Ag2HgGeS4 [I-42m, No. 121], -3% biaxial strain in the (001) plane, other dimensions held by GLLB-SC → computed smallest direct gap 1.252 eV
Fr2LaInI6 [Fm-3m, No. 225] by DD-RSH-CAM → computed smallest direct gap 3.826 eV
scheelite-type calcium molybdate [I4_1/a, No. 88], +2% uniaxial strain along [001] by WC → computed smallest direct gap 3.423 eV; vs experiment: unstrained CaMoO4 (I41/a): band gap 3.87 eV (powder, optical band gap)
Ca4Bi2O [I4/mmm, No. 139] by PBE0 → computed smallest direct gap 2.455 eV